Computed values

| Formula | Space group | Case | Functional | Remark | Total magnetic moment per atom [Bohr magnetons per atom] | experimental value |
|---|---|---|---|---|---|---|
| orthorhombic FeNi3B2 (iron nickel boride) | Fmm2, No. 42 | uniaxial strain ε = +1% along [010] | GGA-PBEsol | not the ground state | 0.3 | - |
| orthorhombic intermetallic Fe2Ni5 | Immm, No. 71 | - | optB88-vdW | - | 1.2 | - |
| RuCo | R-3m | - | r²SCAN | - | 0.0 | - |
| cubic Co5O8 (cobalt oxide) | F-43m, No. 216 | - | r²SCAN | - | 0.2 | - |
| cubic intermetallic ZrCo2Sn | Fm-3m, No. 225 | lattice parameters set to TiCo2Sn values | r²SCAN | - | 0.5 | unstrained ZrCo2Sn (Fm-3m): saturation moment per atom 0.45 μB (polycrystal, SQUID magnetometry) |
| orthorhombic TiVO4 (titanium vanadium oxide) | Cmmm, No. 65 | +1% biaxial (010) strain at constant perpendicular cell length | GGA-PBEsol | - | 0.2 | - |
| triclinic intermetallic RuAg4 | P-1, No. 2 | - | r²SCAN | not the ground state | 0.0 | - |
| cubic intermetallic Mn2HgCd | Fm-3m, No. 225 | uniaxial strain ε = +2.4% along [111] | RPBE | - | 0.0 | - |
| tetragonal intermetallic HoOs2Sn2 | I4/mmm, No. 139 | - | GGA-PBEsol | - | 0.7 | - |
| monoclinic intermetallic Fe2PtPdNi2 | P2/m, No. 10 | shear strain of +2.25% between the [001] and [010] directions | GGA-PBE | - | 1.3 | - |
| rhombohedral Cu2MgMn3O8 (copper magnesium manganese oxide) | R-3m, No. 166 | - | GGA-PBE | - | 0.6 | CuMg0.5Mn1.5O4 (alloy, spinel, Fd-3m): saturation moment per atom 0.546 μB (4.2 K, treated at 700 C in N2, cooled very slowly) |
| cubic intermetallic Mn6Os7Ga16 | Fm-3m, No. 225 | - | GGA-PBE | - | 0.6 | - |